First-principles data

Within PBE+U, Cs₅RbFe₂O₅ in Cm, #8 is found to have a volume of 27 Å³ per atom. Within DFT-r2SCAN, η2-AlCu in C2/m (+1.5% uniaxial strain along [001]) is found to have a volume of 14 Å³ per atom. Experiment gives unstrained AlCu (C2/m) a volume of 14.03 Å³/atom (diffraction). Within DFT-PBEsol, TaMoCSi in R3m is found to have a volume of 13 Å³ per atom. Ti₄GeC₃ in P4̄3m, #215 was studied in GFN1-xTB (tight binding), where its volume equals 15 Å³ per atom. Within DFT-PBE, Zr2Ti4NbN7 in R-3m (at 6 GPa) is found to have a volume of 10 Å³ per atom. Within rev-vdW-DF2, VReSe₄ in P6̄m2, #187 is found to have a volume of 20 Å³ per atom. Within GFN1-xTB (tight binding), BN in P-6m2 (-1% biaxial strain in the (0001) plane) is found to have a volume of 9 Å³ per atom. Experiment gives unstrained BN (F-43m) a volume of 5.91 Å³/atom (diffraction). Within GFN1-xTB (tight binding), W₃MoS₂Se₆ in P3m1, #156 (-1.2% uniaxial deformation along [112̄0]) is found to have a volume of 18 Å³ per atom. Co₂SiGe in P4/mmm, #123 (-2% uniaxial deformation along [110]) was studied in DFT (LDA), where its volume equals 11 Å³ per atom. 4H hexagonal Ag was studied in GFN1-xTB (tight binding), where its volume equals 19 Å³ per atom. In the lab, it shows a volume of 18.04 Å³/atom (diffraction). Within DFT-PBEsol, Ba₂TiSnO₆ in P4/mmm, #123 ((110) plane strained biaxially by -2.25%) is found to have a volume of 13 Å³ per atom. Sr₂CeWS₆ in P4/mmm, #123 (under an applied pressure of 2 GPa) was studied in SevenNet-0 (machine-learned potential), where its volume equals 25 Å³ per atom. Within DFT-PBEsol, Hf₃ZrSe₈ in P4̄2m, #111 is found to have a volume of 23 Å³ per atom. cubic V₃Si was studied in PET-MAD-S 1.6 (machine-learned potential), where its volume equals 13 Å³ per atom. Experiment gives it a volume of 13.03 Å³/atom (diffraction). Within DFT-PBEsol, Ba₂ZrPbO₆ in P4/mmm, #123 is found to have a volume of 15 Å³ per atom. Sr₂TiSnO₆ in I4/m, #87 was studied in DFT-PBE, where its volume equals 13 Å³ per atom. TaWMo₂Se₈ in P6̄m2, #187 was studied in PBE+D3(BJ), where its volume equals 20 Å³ per atom. Au₃Cu₃In₂ in Amm2, #38 was studied in DFT (LDA), where its volume equals 16 Å³ per atom. Within PBE+D3(BJ), TaW₂ZrS₈ in Pmm2, #25 is found to have a volume of 19 Å³ per atom. NaCl-type LiBr (under an applied pressure of 0.5 GPa) was studied in PBE+D3(BJ), where its volume equals 19 Å³ per atom. When LiBr (Fm-3m) at ambient pressure is measured, the volume is 20.81 Å³/atom (diffraction). Within DFT-PBE, Mg₂TiGeO₆ in R3, #146 ((0001) plane strained biaxially by +0.5%) is found to have a volume of 10 Å³ per atom. Within DFT-PBEsol, CoFe in Imma, #74 ((001) plane strained biaxially by -0.8%) is found to have a volume of 11 Å³ per atom. In experiments on unstrained CoFe (Pm-3m), the volume is 11.66 Å³/atom (diffraction). Within PBE+D3, MgF2 in R-3m is found to have a volume of 11 Å³ per atom. As measured, MgF2 (P42/mnm) has a volume of 10.88 Å³/atom (diffraction). Within PET-OMat-S (machine-learned potential), ScVGe₄ in F222, #22 ((010) plane strained biaxially by -1%) is found to have a volume of 16 Å³ per atom.